Simulation summary

Task: estimate the DFT (r2SCAN) result for ZrMoN2 in P-6m2 (-2% biaxial strain in the (10-10) plane).
Answer: V/N 10.7 Å^3/atom

Experiment gives YTaO4 (C2/c) a band gap of 5.0 eV (transmittance).
Q: What does HSE06@PBE give for YTaO4 (yttrium orthotantalate) in P-4m2, #115?
A: The calculated smallest direct gap is 4.692 eV.

Task: estimate the DFT-PBEsol result for ferberite (ferrous tungstate) (shear strain of +0.75% between the [100] and [010] directions).
Answer: net magnetic moment μ 0.67 μ_B/atom

Task: estimate the DFT-PBE result for Al2NAs in P3m1, #156 (lattice fixed to that of Al2NP).
Answer: density of states within about 0.2 eV of the Fermi energy 0.102 states/eV per atom, Hill shear modulus 42.95 GPa, VRH Young's modulus 115.8 GPa, single-crystal elastic constant C11 177.9 GPa, single-crystal elastic constant C12 98.07 GPa and single-crystal elastic constant C13 88.17 GPa